crystal	space group	case	functional	remark	result	observed
YAuSi	#186	-	PBEsol	-	resistivity from phonons at 300 K (in the basal plane) 86.04 μΩ cm; resistivity from phonons at 300 K (along c) 162.0 μΩ cm; electron-phonon coupling constant λ 0.976; electrons' mean free path at 300 K 6.205 nm	-
Ni4Au	C2/m	-	PET-OMat-S (machine-learned potential)	-	bulk modulus 183 GPa	-
Al₄NPAs₂	#82	-	HSE06	-	computed band gap 1.62 eV	-
InAl₂As₂Bi	#6	-	r²SCAN	-	mean distance from the Bi site to its 4 nearest neighbours 2.769 Å	-
Al₅N₂As₃	#160	-	GAM	-	density of states within about 0.2 eV of the Fermi level 0.077 states/eV per atom	-
scrutinyite-type stannic oxide	-	[010]–[100] shear strain: +1.8%	HSE06	-	computed smallest direct gap 3.158 eV	SnO2 (Pbcn): band gap = 3.74 eV (film, optical transmission)
Fe₂SnPb	#44	-	BEEF-vdW	-	volume 19.8 Å³ per atom	-
D019 WCo₃	-	(0001) plane strained biaxially by -2%	HSE06	-	density of states within about 0.2 eV of the Fermi level 0.203 states/eV per atom; spin polarisation near the Fermi level -25.70 %; largest spin moment on one atom 1.149 μB	-
MgCdZnS₃	#8	-	r²SCAN	-	formation energy -1.15 eV per atom	-
BaLaAu₂Sn₂	#164	-	TPSS	-	volume 28.5 Å³ per atom	-
C15b CaMgNi₄	-	-	HSEsol	without LO-TO splitting	highest zone-center phonon 298 cm⁻¹	-
CdZn₄S₃Se₂	#160	-	r²SCAN	without LO-TO splitting	highest zone-center phonon 332 cm⁻¹	-